Computed values

Compound; Symmetry; Case; Theory; Remark; Result; experimental value
InCo2AsP; Fmm2; -; hybrid DFT (HSE06); -; average DOS within approximately ±0.2 eV of the Fermi level 0.403 states/eV per atom; -
RuFe2Al3; P4/mmm; -; SevenNet-l3i5 (machine-learned potential); -; volume 12.3 Å^3/atom; -
Ga4N2AsSb; P-4m2; -; DFT (PBEsol); -; calculated E_g 0.00 eV; -
Li2WF6; P-31c; -; DFT (PBEsol); -; E_rel (reference: P-31m ordering, 67% unlike pairs) 38.22 meV/atom; -
Au3Cd; I4/mmm; +2% [110] uniaxial strain; BEEF-vdW; -; volume 19.3 Å^3/atom; unstrained Au3Cd (P4/mmm): volume = 17.46 Å³/atom (diffraction)
Ag2POF5; Imm2; -; hybrid DFT (HSE06); doubtful: two programs disagree under PBEsol; "cell parameter a 6.101 angstrom; lattice constant c 6.347 angstrom"; -
Zr2Pt6B; Fm-3m; -; GAM; -; volume 15.9 Å^3/atom; -
CsBi4Te6; C2/m; +2% biaxial strain in the (100) plane, other dimensions held; hybrid DFT (HSE06); -; electron effective mass 0.36 m₀; -
ZrTi2V6; C2/m; -; SOGGA11; -; average DOS within approximately ±0.2 eV of the Fermi level 1.879 states/eV per atom; -
Mn2W7; P-3m1; -; PET-OMat-S (machine-learned potential); -; "elastic stiffness coefficient c44 103.3 GPa; Poisson's ratio (Hill) 0.309; v_L (polycrystal) 4.848 km/s; polycrystalline transverse sound velocity 2.548 km/s; Debye temperature Θ_D from the average sound velocity 343.4 K"; -
CaCu2In2S5; P1; -; DFT (r2SCAN); -; m_h* (harmonic average over directions) 0.583 m₀; -
C16H2Br2F10N4; P-1; under 2 GPa pressure; HISS; -; calculated E_g 3.00 eV; -
Ca2Ni2Al; Immm; -; BEEF-vdW; -; E_form -0.33 eV per atom; -
MnRhCoGe; F-43m; -; DFT (PBEsol); -; Debye temperature Θ_D from the average sound velocity 415.7 K; -
ordered GaSe0.5S0.5; R3m; +2% (0001) biaxial strain; HSE06@PBE; -; calculated direct gap E_g,dir 1.570 eV; -
V2MoO6; P-31m; -; DFT (PBEsol); -; E_form -2.29 eV per atom; -
KIrS2; P63/mmc; -; WC; -; m_h* (harmonic average over directions) 0.948 m₀; -
C2H2N4O12; P21/c; +2.4% biaxial strain in the (010) plane, other dimensions held; DD-RSH-CAM; -; calculated direct gap E_g,dir 9.605 eV; -
ordered RuSi0.5Ge0.5; P-3m1; -; rev-vdW-DF2; doubtful: it includes the strain energy of another functional's geometry; E_form -0.39 eV per atom; -
CuBiOTe; P4/nmm; -; DFT (LDA); doubtful: it includes the strain energy of another functional's geometry; E_form -0.69 eV per atom; -
HfWV2C4; C2/m; -; DFT (r2SCAN); -; Hf-site bond length averaged over the 6 nearest neighbours 2.238 angstrom; -
ordered Ga0.5Al0.5P; Pmm2; -; PET-OMAD-S (machine-learned potential); -; volume 20.3 Å^3/atom; -
HfTaTeSSe2; Pm; -; r2SCAN+rVV10; -; "shortest Ta–neighbor distance in the first coordination shell 2.494 angstrom; maximum distance from Ta to its first-shell neighbors 2.795 angstrom"; -
CaGa2Sb; P4/mmm; -; DFT (r2SCAN); doubtful; average band velocity magnitude at E_F 7.391 10⁵ m/s; -